Compound	Symmetry	System	expt.	Theory	Remark	Result
nickeline (nickel arsenide)	No. 194	-	volume = 14.07 Å³/atom (diffraction)	r2SCAN	-	mean atomic volume 14.1 Å3/atom
Ti11Mo10Al59	No. 10	neutral V_Mo defect	-	r2SCAN	-	vacancy-induced change in total magnetic moment -1.31 μ_B
AgCuIn2Te2Se2	No. 5	-	-	r2SCAN+rVV10	-	formation energy per atom -0.41 eV per atom
HoNb4Se8	No. 194	-	-	r2SCAN+rVV10	4f moments left out; the magnetic order is undecided	magnetic moment 0.04 μB per atom